According to anisotropic Eliashberg theory in PBEsol, ScNbRhH2 (P4/nmm, No. 129) has a superconducting critical temperature T_c (anisotropic Migdal–Eliashberg) of 2.2 K.
At the r2SCAN meta-GGA level, Ti2PdN (P6_3/mmc, No. 194) shows a net spin moment of 0.00 Bohr magnetons per atom.
At the DFT (PBE) level, V2Ni2Al (I4/mmm) shows a calculated electronic band gap of 0.00 eV.
According to r2SCAN meta-GGA, Cs2SrTa2O7 (R-3m, No. 166) has a splitting between the top two valence bands at the VBM of 0.18 eV, a smallest vertical gap to the next band up among states near the conduction band edge of 1.19 eV and a smallest energy separation to the next band among states near the valence band maximum of 0.04 eV.
At the perturbation theory (r2SCAN) level, CaAl2Se4 (R-3m, No. 166) (temperature: 300, bands: hse06, carriers: holes, doping: 19) shows an ion-clamped dielectric constant passed to AMSET of 5.1.
At the r2SCAN, of the electrons alone level, lead iodide (Fd-3m, No. 227) shows a Δn of 0.000 and a n of 2.319. In experiments on PbI2 (P-3m1), the refractive index is 2.7.
According to r2SCAN meta-GGA, YCuAl2 (Cmcm, No. 63) has a solar absorptivity of a planar surface of 42 %, a plasmonic quality factor −ε_1/ε_2 at 300 nm of 0.41, a R at 300 nm of 53 %, a visible light transmittance of a film 10 nm thick of 18 %, a variation of reflectance R with polarisation at 300 nm of 14 points and an intermediate-to-maximum principal plasma frequency ratio of 0.87.
At the r2SCAN meta-GGA level, α-sodium alanate shows a formation energy per atom of -0.21 eV atom⁻¹. Experimentally, NaAlH4 (I41/a) has a formation enthalpy of -0.1952 eV/atom.
At the r2SCAN meta-GGA level, La3CuGeS7 (P63) (remark: without LO-TO splitting) shows a highest optical phonon frequency at Γ of 418 cm-1.
According to an independent-particle absorption spectrum (r2SCAN+D4, shifted to HSE06's gap), W2O5Cl2 (C2/m, No. 12) has a high-frequency dielectric constant ε_∞ in the independent-particle approximation of 4.73, an Abbe's number of 10.9, a polarization-dependent absorption edge shift of 0.23 eV and a calculated blueshift of the optical absorption onset from the electronic band gap of 0.14 eV.
At the DFT (PBEsol) level, LaMnH9 (P-6m2, No. 187) shows a density of 4.35 g cm⁻³ and a N(E_F) of 0.15 per eV per atom.
According to HSE06 hybrid DFT, LiLu2CuTe4 (P2_1/m, No. 11) has a calculated smallest valence-to-conduction band separation at the same k-point of 1.38 eV.
According to r2SCAN, for the best-conducting or the mean polarisation, TlPbTe2Cl2 (P4mm, No. 99) (wavelength: 1550, thickness: 10) has a lowest plasmon energy (best-conducting or mean polarization) of 2.44 eV.
At the the Bethe-Salpeter equation (on r2SCAN's bands) level, KAgV2O6 (C2/c) shows a total oscillator strength of the first bright excitonic transition of 0.17 per nm³, a singlet–triplet exchange splitting of the lowest exciton of 120.3 meV, an oscillator strength f of the lowest-energy bright exciton, maximized over light polarization of 0.5 per nm³, a lowest singlet exciton binding energy from the Bethe–Salpeter equation of 0.855 eV, an E(first bright exciton) − E(S_1) of 0.000 meV and an energy spacing from the lowest singlet exciton (S_1) to the first nondark one of 0.000 meV.
At the r2SCAN meta-GGA level, potassium fluoroselenite (P2_1/m, No. 11) shows a maximum zone-center phonon frequency without the nonanalytic correction of 908 cm-1, a frequency of the most intense Raman mode in the 120–400 cm⁻¹ range of 385 cm-1, a Raman efficiency of the most intense line between 120 and 400 cm⁻¹ of 327.8 10⁻⁹ per cm and steradian, a total Raman efficiency S_tot in the 120–400 cm⁻¹ window without LO lines of 426.0 10⁻⁹ per cm and steradian and an integrated intensity of the strongest Raman peak between 120 and 400 cm⁻¹ relative to the whole spectrum of 47 %.
According to DFT-LDA, Hf5SbTe4 (Amm2) has a formation energy per atom of -0.73 eV atom⁻¹.
At the r2SCAN meta-GGA level, antimony trifluoride (Ama2, No. 40) shows a formation energy per atom of -2.48 eV atom⁻¹. As measured, it has a formation enthalpy of -915.5 kJ/mol (orthorhombic, 298 K).
According to r2SCAN meta-GGA, Fe2TiSi (P4/mmm, No. 123) has a density of 6.90 g cm⁻³, a cohesive energy per atom of 5.08 eV atom⁻¹ and a N(E_F) of 0.056 per eV per atom.
According to r2SCAN+rVV10, Na2CuSbBr6 (R3, No. 146) has a max. k_t² of 3.1 %, a d_33,max of 15.4 pC/N, a largest e_33 over all crystal orientations of 0.23 C/m², a g_33,max of 210.0 mV m/N, a hydrostatic piezoelectric strain constant of 6.0 pC/N and a max. piezoelectric shear coefficient d_shear of 18.8 pC/N.
According to DFT (PBEsol), NaCo(CO3)2 (R-3, No. 148) has a position of the strongest infrared absorption line of 1361 cm-1, a maximum IR mode intensity of 8105 km/mol per formula unit, a total integrated infrared absorption intensity per unit volume of 95.49 km/mol per Å³, an IR intensity ratio I_max/ΣI of 88 % and a maximum zone-center phonon frequency without the nonanalytic correction of 1416 cm-1.
According to HSE06 hybrid DFT, Si8B2As4O25 (R3, No. 146) has a calculated smallest valence-to-conduction band separation at the same k-point of 5.76 eV.
According to r2SCAN+rVV10, Rb4K6Tl5Cl15 (Immm, No. 71) has a wavenumber of the lowest optical phonon at the Γ point of 19 cm-1, a maximum zone-center phonon frequency with LO-TO splitting of 201 cm-1 and a reciprocal effective permittivity for polarons (1/ε∞ − 1/ε0) of 0.247.
According to HSE06 hybrid DFT, KSrCeSbO6 (R3, No. 146) has a calculated electronic band gap of 4.00 eV.
According to a learned potential, harmonic, on a structure that the potential relaxed and DFT didn't, CaGdOsH6 (F-43m, No. 216) (element: H) has a minimum optical mode frequency at Γ from a machine-learning force field (MLFF, imaginary modes negative) of 123 cm-1, a MLIP highest zone-center phonon frequency without the non-analytical correction of 1836 cm-1, a lowest phonon frequency at cell-doubling wavevectors from a machine-learning potential (negative if imaginary) of 73 cm-1, an imaginary soft-mode frequency from an ML potential (most negative value, 0 if none) of 0 cm-1, a phonon ω_max (MLIP) of 1836 cm-1 and a first moment of the normalised phonon DOS from a machine-learned potential of 765 cm-1.
According to r2SCAN+rVV10, Ca3Pd2H7 (Immm, No. 71) has a formation energy per atom of -0.59 eV atom⁻¹.
According to r2SCAN meta-GGA, PaReO6 (R-3, No. 148) has a clamped-ion dielectric permittivity ε(∞) of 5.95, a lowest optic-mode frequency ω_opt,min of 78 cm-1, a maximum zone-center phonon frequency with LO-TO splitting of 960 cm-1 and a width of the negative-permittivity region between 770 and 1250 cm⁻¹ of 89 cm-1.
According to r2SCAN meta-GGA, ScAl2B6 (P6/mmm) has an atomic volume of 8.9 A^3/atom.
At the r2SCAN+rVV10 level, lithium beryllium phosphate (P6_422, No. 181) shows a net spin moment of 0.00 Bohr magnetons per atom.
At the r2SCAN meta-GGA level, Y3Zn4Te (R-3m, No. 166) shows an atomic volume of 22.3 A^3/atom.
According to r2SCAN meta-GGA, OsGa2 (I4/mmm, No. 139) has an atomic volume of 14.1 A^3/atom.
At the r2SCAN meta-GGA level, PdCuZn (P4mm) shows a formation energy per atom of -0.34 eV atom⁻¹.
According to r2SCAN+rVV10, Hg5O (R-3m, No. 166) has a wavenumber of the lowest optical phonon at the Γ point of 2 cm-1 and a maximum zone-center phonon frequency without the nonanalytic correction of 247 cm-1.